Simulation summary

Q: What does DFT (LDA) give for NbC (columbium carbide) (P6_3/mmc) (remark: doubtful)?
A: The ⟨vF⟩ is 4.297 10⁵ m/s.

Task: estimate the PET-OMat-S (machine-learned potential) result for HfTa2C3 (P-3m1).
Answer: atomic volume 11.6 Å^3/atom

Q: What does DFT-PBEsol give for KLaO2 (R-3m)?
A: The mass density is 4.788 g/cc, the mean nearest-neighbor separation is 2.543 Å, the lattice parameter a is 3.690 Å, the c is 18.53 Å and the mean distance between the oxygen site and the 6 closest atoms is 2.647 Å.
Measurements on it find a density of 4.72 g/cm³ (α-NaFeO2 type, X-ray density) and a = 3.7, c = 18.71 Å (α-NaFeO2 type, X-ray powder diffraction).

Q: What does DFT-PBEsol give for B1 magnesium monoxide (-1.6% uniaxial strain along [001])?
A: The atomic volume is 9.2 Å^3/atom.
As measured, unstrained MgO (Fm-3m) has a volume of 9.34 Å³/atom (296 K, diffraction).

Q: What does DFT-PBEsol give for CsCl-type cobalt monoaluminide (-1% uniaxial strain along [001])?
A: The mass density is 6.372 g/cc, the mean nearest-neighbor separation is 2.441 Å, the shortest bond length from Co to its first coordination sphere is 2.441 Å, the longest Co–neighbour distance in the first coordination sphere is 2.441 Å and the avg. transverse strain εT is 0.288 %.
Experiment gives unstrained CoAl (B2, Pm-3m) a density of 6.14 g/cm³ (from lattice parameters).

Task: estimate the DFT-PBE result for D022 titanium trialuminide (at 6 GPa) (remark: without LO-TO splitting).
Answer: ω_max(Γ) 370 1/cm

Task: estimate the DFT-PBEsol result for ordered Cd0.5Zn0.5S (P-4m2).
Answer: elastic stiffness constant C33 92.60 GPa, elastic stiffness constant C44 33.76 GPa, Poisson's ratio (Hill) 0.346, speed of sound (longitudinal, polycrystalline) 4.710 km/s, polycrystalline transverse sound velocity 2.286 km/s and elastic-constant Debye temperature TD 273.8 K

Task: estimate the HSE06@PBE result for magnesite (magnesium carbonate).
Answer: computed band-gap energy 7.21 eV